Computed values

r2SCAN0 gives manganese(II) metasilicate clinopyroxene a lattice constant a of 9.551 Å, a lattice constant b of 9.185 Å, a lattice constant c of 5.299 Å and a cell angle β of 102.82 degrees.
SCAN gives cubic thallium manganese trichloride a lattice constant a of 4.981 Å. Experimentally, it has a = 5.02 Å (G0, cubic perovskite, 330 K).
GGA-PBEsol predicts that Sb2O5 (C2/c) has a lattice constant a of 12.724 Å, a lattice constant b of 4.827 Å, a lattice constant c of 5.462 Å and a cell angle β of 103.70 degrees. In the lab, it shows a = 12.65, b = 4.78, c = 5.42 Å (powder, X-ray diffraction, on the paper's own axes).
HSE06+D3 predicts that columbite-(Mn) (manganese(II) niobate) (remark: D3 may have made this false) has a lattice constant a of 14.350 Å, a lattice constant b of 5.720 Å and a lattice constant c of 5.034 Å. Experiment gives it a = 14.424, b = 5.761, c = 5.084 Å (diffraction, on the paper's own axes).
r2SCAN+rVV10 predicts that CsPbI$_{2}$Br (Pnma) has a lattice constant a of 8.960 Å, a lattice constant b of 11.590 Å and a lattice constant c of 8.555 Å.
HSE06+D3 predicts that Pb$_{7}$Bi$_{4}$Se$_{13}$ (C2/m) has a lattice constant a of 13.880 Å, a lattice constant b of 4.172 Å, a lattice constant c of 23.245 Å and a cell angle β of 96.80 degrees. Experiment gives it a = 13.991, b = 4.262, c = 23.432 Å (300 K, on the paper's own axes).
GGA-PBEsol predicts that bytízite (Cu$_{3}$SbSe$_{3}$) has a lattice constant a of 7.940 Å, a lattice constant b of 10.500 Å and a lattice constant c of 6.694 Å. In the lab, Cu3SbSe3 (Pnma) shows a = 7.987, b = 10.614, c = 6.837 Å (diffraction, on the paper's own axes).
SCAN predicts that D019 yttrium trialuminide (P6$_{3}$/mmc) has a lattice constant a of 6.302 Å and a lattice constant c of 4.540 Å. As measured, it has a = 6.276, c = 4.582 Å.
optB86b-vdW predicts that LBO (LBO) (Pna2$_{1}$) has a lattice constant a of 8.389 Å, a lattice constant b of 7.376 Å and a lattice constant c of 5.210 Å. In experiments on LiB3O5 (Pna21), a = 8.444, b = 7.378, c = 5.142 Å (293 K, diffraction, on the paper's own axes).
MS2 gives C15 PrPt$_{2}$ a lattice constant a of 7.709 Å. Measurements on it find a = 7.709 Å.
vdW-DF2 predicts that beta-dimolybdenum nitride has a lattice constant a of 4.358 Å and a lattice constant c of 8.168 Å. Experiment gives it a = 4.204 Å (β, tetragonal).
GGA-PBEsol gives PdCrO2 (R-3m) a lattice constant a of 2.858 Å and a lattice constant c of 18.229 Å. In experiments on it, a = 2.923, c = 18.093 Å (delafossite, 300 K, hexagonal setting, synchrotron X-ray powder diffraction).
r2SCAN+D4 predicts that tetragonal perovskite barium metatitanate has a lattice constant a of 3.967 Å and a lattice constant c of 4.089 Å. In experiments on it, a = 3.994, c = 4.033 Å (tetragonal perovskite, XRD).
r2SCAN-L predicts that hexagonal PtPb has a lattice constant a of 4.378 Å and a lattice constant c of 5.562 Å. In experiments on it, a = 4.26 Å (NiAs type).
rev-vdW-DF2 gives pyrochlore La2Hf2O7 (Fd-3m) a lattice constant a of 10.773 Å. Measurements on La2Hf2O7 (Fd-3m) find a = 10.78 Å (pyrochlore).
revTPSS gives Cs2Hg6S7 (P42nm) a lattice constant a of 14.136 Å and a lattice constant c of 4.219 Å. In experiments on it, a = 14.063, c = 4.189 Å (215 K, diffraction).